Computed values

| formula | symmetry | case | theory | remark | result | observed |
|---|---|---|---|---|---|---|
| PdRhBa$_{2}$ | Pmma, No. 51 | - | r2SCAN meta-GGA | - | mean atomic volume 30.8 Å3/atom | - |
| Ba$_{4}$NaKAs$_{2}$O | I4/mcm, No. 140 | - | r²SCAN+rVV10 | - | calculated smallest direct band-gap energy E$_{g}$,dir 0.41 eV | - |
| Sc$_{3}$AsS$_{3}$ | Pm$\bar{3}$m, No. 221 | - | HSE06 hybrid DFT | - | calculated smallest direct band-gap energy E$_{g}$,dir 0.46 eV; bandgap calculated with spin–orbit coupling (SOC) 0.39 eV | - |
| Pt$_{2}$Te$_{3}$ | R$\bar{3}$m, No. 166 | - | r²SCAN+D4 | - | mass density 10.64 g/cm3; energy relative to competing phases -2 meV/atom; N(E$_{F}$) 0.26 per eV per atom | - |
| Mn2Ti3SnO12 | P-421m | - | r2SCAN meta-GGA | - | G 116 GPa; Young's modulus 299 GPa | - |
| NbBi$_{2}$AgTe$_{2}$O$_{10}$ | P$\bar{1}$, No. 2 | (11$\bar{1}$) slab | r2SCAN meta-GGA | - | surface energy per unit area 0.39 J/m^2 | - |
| NaSr7Zn8O16 | Cm | - | r2SCAN meta-GGA | the magnetic order is undecided | largest local moment 0.11 μB; J$_{s}$ 0.02 T; magnitude of the spin polarisation of the Fermi-level density of states 37 %; energy advantage of parallel spin alignment over the best alternative arrangement 2 meV per magnetic atom | - |
| Ba4Sb6O19 | I23 | - | r2SCAN meta-GGA | with most of the surface rearranged | surface energy weighted by Wulff facet area fractions 1.25 J/m^2; equilibrium crystal shape (ECS) flatness 1; elongation of the Wulff polyhedron 1; Wulff crystal sphericity 0.97; E$_{f}$ of a 5 nm nanoparticle -2.003 eV atom⁻¹ | - |
| Zr$_{2}$Ta$_{4}$InC$_{4}$Bi | P3m1, No. 156 | - | r2SCAN meta-GGA | - | E$_{form}$ -0.64 eV atom⁻¹ | - |
| manganese(II) antimonate (MnSb$_{2}$O$_{6}$) | P4$_{2}$/mnm, No. 136 | (100) slab | r2SCAN meta-GGA | - | workfunction 6.21 eV | - |
| W$_{12}$IrAl$_{7}$O$_{48}$ | P1, No. 1 | - | r2SCAN meta-GGA | - | E$_{form}$ -2.49 eV atom⁻¹ | - |
| ordered Sr$_{1.5}$Ca$_{1.5}$Pb$_{4}$S$_{7}$ | Pm, No. 6 | - | r²SCAN+rVV10 | - | E$_{form}$ -1.44 eV atom⁻¹ | - |
| niobia (Nb$_{2}$O$_{5}$) | Pnma, No. 62 | compare: structure | RPBE | - | volume calculated with the RPBE functional 15.02 Å3/atom; formation energy computed using the RPBE functional -2.512 eV atom⁻¹ | Nb2O5 (C2/c): volume = 11.91 Å³/atom (diffraction); Nb2O5 (monoclinic): formation enthalpy = -1897 kJ/mol (298 K) |
| Ac$_{2}$Si$_{2}$S$_{7}$ | P4$_{1}$2$_{1}$2, No. 92 | - | HSE06 hybrid DFT | - | E$_{form}$ -1.45 eV atom⁻¹ | - |
| CoCu21Ge3 | Cmcm | - | r2SCAN meta-GGA | - | net spin moment 0.00 μ_B/atom | - |
| HfCu6Ga4Al2 | Immm | (101) surface | r2SCAN meta-GGA | on the first side of (101), nearest to Cu and Hf | r2SCAN NH$_{3}$* dissociation barrier 1.19 eV; r2SCAN transition-state energy for NH$_{3}$ dissociation -0.18 eV; DFT-r2SCAN energy of side-by-side NH$_{3}$ dissociation products -0.78 eV | - |